Computed values

PBE predicts that MgZn2O3 (space group Imm2) (under biaxial strain of +3% in the (001) plane) has a calculated bandgap of 1.38 eV. Experiment gives MgZn2O3 (alloy, P63mc) a band gap of 3.99 eV (film, optical transmission).
PBEsol gives HfAuAl (space group F-43m) a calculated bandgap of 0.64 eV.
HSE06@PBE gives sinoite (disilicon dinitride oxide) a calculated bandgap of 6.60 eV.
r²SCAN gives Pd2SiGe (space group Pmc21) a calculated bandgap of 0.00 eV.
B3LYP predicts that ScCu2InO4 (space group P2/m) has a calculated bandgap of 3.00 eV.
PBE+D3(BJ) gives Al5P4As (space group I-4) (+2.4% uniaxial strain along [001], other dimensions held) a calculated bandgap of 1.49 eV.
r²SCAN0 predicts that Zn2HgSTe2 (space group P3m1) has a calculated bandgap of 1.44 eV.
HSE06@PBE predicts that SrBaHf2O6 (space group P4/mmm) (lattice parameters set to SrPbHf2O6 values) has a calculated bandgap of 5.49 eV.
LAK predicts that LiCSe2 (space group P2_1/c) has a calculated bandgap of 0.95 eV.
HSE06 predicts that GeSiO4 (space group P-6m2) has a calculated bandgap of 6.33 eV.
r²SCAN+SOC gives SiSn (space group C2/m) a calculated bandgap of 0.50 eV.
GW (G0W0 from PBEsol) predicts that PbMgI4 (space group R-3m) has a calculated bandgap of 2.14 eV.